Computed values

According to r²SCAN, Rh₄Bi₄Se₃S (space group R3) (-0.8% [112̄0] uniaxial strain) has a lowest optical phonon frequency at Γ (imaginary shown as negative) of 79.42 cm-1.
At the SCAN+rVV10 level, Sc₂IrZn (space group Fm3̄m) shows an enthalpy of formation of -0.86 eV/atom.
At the HSE level, beta-beryllium oxide shows a calculated lowest direct bandgap of 9.232 eV. Experimentally, BeO (wurtzite, P63mc) has a band gap of 10.6 eV.
According to optPBE-vdW, MoCo₄ (space group I4/m) has a density of states within about 0.2 eV of the Fermi energy of 1.365 states/eV per atom, an electron spin polarization in an energy window around EF of -26.43 % and a highest spin moment of any atom of 0.987 Bohr magnetons.
According to r²SCAN, WCu₂Al (space group P4/mmm) has an enthalpy of formation of 0.05 eV/atom.
At the GGA-PBEsol level, Ga₄PAsSb₂ (space group R3m) (at 6 gigapascals) shows an atomic volume of 22.9 A^3/atom.
At the GGA-PBEsol level, Au3Ag (space group Cmmm) shows an atomic volume of 16.9 A^3/atom.
At the GGA-PBEsol level, Mg₂Pb₂SnS₅ (space group R3m) (at 3 gigapascals) shows a lowest optical phonon frequency at Γ (imaginary shown as negative) of 41.56 cm-1.
At the r2SCAN+rVV10 level, PbCdSn₂Se₄ (space group C2/m) (-1.5% isotropic strain within the (010) plane) shows an atomic volume of 26.0 A^3/atom.
At the SevenNet-0 (machine-learned potential) level, Ag₂HgGeS₃Te (space group Cm) shows a bulk elastic modulus of 40 GPa.
At the r2SCAN+D4 level, Li₂RbPSe₂S₂ (space group Fmm2) shows a static dielectric constant of 7.3.
According to MACE-MPA-0+D3(BJ) (machine-learned potential), InPS3 (space group Cmc21) has a lowest optical phonon frequency at Γ (imaginary shown as negative) of -156.2 cm-1.
At the WC level, Ba₃Mg₃SbAs₂H₃ (space group R3) shows an enthalpy of formation of -0.82 eV/atom.
At the r²SCAN level, Ba₃InO (space group Pm3̄m) (+3% isotropic strain within the (001) plane) shows a ρλ product along [001] of 18.57 10⁻¹⁶ Ω m², a ΔE vs. the undeformed cell of 8.311 meV atom⁻¹ and a half-trace of the in-plane stress tensor (compression negative) of 1.264 GPa.
According to AM05, LaY2NC2 (space group P-3m1) has a calculated bandgap of 0.00 eV.
According to HSE06+D3(BJ), PtS2Cl6 (space group P-1) has a calculated bandgap of 3.15 eV.
At the r²SCAN level, In₄S₂Te₃Se (space group P1) (+2% isotropic strain within the (010) plane) (remark: without LO-TO splitting) shows an ω_max(Γ) of 336 cm-1.
At the optB88-vdW level, HfV₂C₂ (space group R3̄m) shows a density of states within about 0.2 eV of the Fermi energy of 0.446 states/eV per atom.
According to HSE, nickel monoboride (space group I4₁/amd) (remark: doubtful: it includes the strain energy of another functional's geometry) has an enthalpy of formation of -0.21 eV/atom. Experimentally, NiB (orthorhombic, Cmcm) has a formation enthalpy of -46.4 kJ/mol (298 K).
At the PET-OMat-S (machine-learned potential) level, Co₅Ni (space group P4/mmm) shows an atomic volume of 10.8 A^3/atom.
At the GGA-PBEsol level, CsIrSe₂ (space group R3̄m) shows a bulk elastic modulus of 64 GPa.
According to LDA (VWN), Ta₂Mo₃ (space group R3̄m) has a density of states within about 0.2 eV of the Fermi energy of 0.494 states/eV per atom.
According to GGA-PBEsol, CdHgS2 (space group I-42d) has an enthalpy of formation of -0.42 eV/atom.
At the HISS+SOC level, hexagonal tantalum disilicide shows a density of states within about 0.2 eV of the Fermi energy of 0.264 states/eV per atom.